First-principles data

1. GaB4As2P2Sb in P1: PET-OMAD-S (machine-learned potential) atomic volume 15 A^3/atom
2. barium copper oxide (Ba2CuO3) in Immm, +1% strain along [001], no Poisson relaxation: PBEsol density of electronic states g(E) within roughly 0.2 eV on either side of the Fermi level 0.117 states/eV per atom, strain-induced change in total energy 0.855 meV atom⁻¹, σ (uniaxial, tension positive) 1.616 GPa
3. SbOF (antimony(III) oxyfluoride) in R-3m: PBEsol+D3(BJ) atomic volume 14 A^3/atom; vs experimental value: SbOF (Pnma): volume 16.62 Å³/atom (diffraction)
4. ScAl2N3 in I-4m2, -0.75% uniaxial strain along [100]: r2SCAN c 13.76 Å, density ρ 3.346 g/cm^3, average nearest-neighbor distance 1.938 Å, shortest N nearest-neighbour distance 1.909 Å, longest center-to-vertex distance in the N coordination polyhedron 2.074 Å, average lateral strain 0.195 %
5. Na4CuNCl2 in Immm: r2SCAN atomic volume 22 A^3/atom
6. Sn3S2Se4 in P-3m1: LDA atomic volume 24 A^3/atom
7. TaV2SiC4 in P3m1, -1% equibiaxial strain in (10-10): r2SCAN atomic volume 12 A^3/atom
8. HfSe2 (hafnium diselenide) in P63mc: r2SCAN+rVV10 atomic volume 26 A^3/atom
9. cesium potassium gold chloride (Cs2K2AuCl3) in P4/mmm: r2SCAN+SOC formation enthalpy -1.7 eV per atom
10. MnCoPtAu in Pmmm: r2SCAN (remark: not the ground state) density of electronic states g(E) within roughly 0.4 eV on either side of the Fermi level 0.412 states/eV per atom, largest normal-mode wavenumber at the simulation cell's Brillouin-zone center 235.9 cm^-1, maximum local spin moment 4.250 μ_B
11. palladium nickel germanide (PdNiGe) in P4/nmm, -1.5% equibiaxial strain in (110): r2SCAN lattice constant a 3.608 Å, c 6.121 Å, density ρ 9.912 g/cm^3, average nearest-neighbor distance 2.372 Å, shortest Pd nearest-neighbour distance 2.432 Å, longest center-to-vertex distance in the Pd coordination polyhedron 3.113 Å; vs experimental value: unstrained PdNiGe (PbFCl type, P4/nmm): a = 3.595, c = 6.272 Å (X-ray diffraction), density 9.74 g/cm³ (X-ray density, X-ray diffraction)
12. mercury arsenide (HgAs2) in Fmmm: rev-vdW-DF2 (remark: without LO-TO splitting) maximum zone-center phonon frequency (no LO-TO splitting) 244 cm^-1